Computed values

HSE gives SnPt6Ta [P4/mmm] a K_0 of 242 GPa.
rMS-RPBEl predicts that ordered MoS0.5Se1.5 [P-1] (remark: doubtful: it includes the strain energy of another functional's geometry) has an E − E(Pm ordering) of -0.368 meV per atom.
GGA-PBEsol predicts that Al5PAs3Sb [Imm2] has a mean atomic volume of 23.5 Å³ per atom.
r²SCAN gives LaSrF5 [P4/mmm] a mean atomic volume of 14.3 Å³ per atom.
r²SCAN+D3(BJ) gives 3R-tantalum disulphide [R3m] (biaxially strained by -0.5% in the (0001) plane) a mean atomic volume of 19.3 Å³ per atom. When unstrained TaS2 (Fmm2) is measured, the volume is 35.06 Å³/atom (diffraction).
HSE06+D3(BJ) predicts that HfVPt2Se8 [P2/m] (spins alternating (001) planes) has a magnetic moment per atom of 0.00 μ_B/atom.
HSE gives Ca3SiO [Imma] (+0.5% [010] uniaxial strain) a maximum first-shell bond length around silicon of 3.573 Å and an average lateral strain of -0.088 %.
BEEF-vdW predicts that AlCr8 [I4/mmm] (-0.5% [001] uniaxial strain) has a mean density of states in a window of roughly ±0.2 eV centred on E_F of 0.727 states/eV per atom.
HSE06+D3(BJ) predicts that C7H11NO4 [P21] (at p = 4 GPa) has a calculated bandgap of 6.12 eV.
PET-OMat-S (machine-learned potential) predicts that Fe17La2 [R-3m] has a mean atomic volume of 14.1 Å³ per atom.
HSE predicts that Co2BiCu2In [P3m1] has a calculated bandgap of 0.00 eV.
r²SCAN predicts that Sc4Au3Cu [P4/mmm] (+1.5% biaxial strain in the (001) plane) has a mean atomic volume of 19.1 Å³ per atom.
GGA-PBEsol gives hexagonal chromium disilicide (biaxially strained by -1.5% in the (0001) plane) a calculated smallest direct gap of 0.609 eV. In experiments on unstrained CrSi2 (P6222), the smallest direct gap is 0.67 eV (optical absorption).
r²SCAN predicts that Sn6Si3C [I-4m2] (at p = 1 GPa) (remark: doubtful) has a mean density of states in a window of roughly ±0.2 eV centred on E_F of 0.170 states/eV per atom.
r²SCAN+D3(BJ) predicts that C4H3BrN2 [P21/c] (at 3 GPa) has a maximum first-shell bond length around hydrogen of 1.085 Å and a volume change of -14.51 %.
rev-vdW-DF2 predicts that Sr2FeMoO6 [P4/mmm] has a magnetic moment per atom of 0.33 μ_B/atom. When Sr2FeMoO6 (orthorhombic) is measured, the saturation moment per atom is 0.36 μB.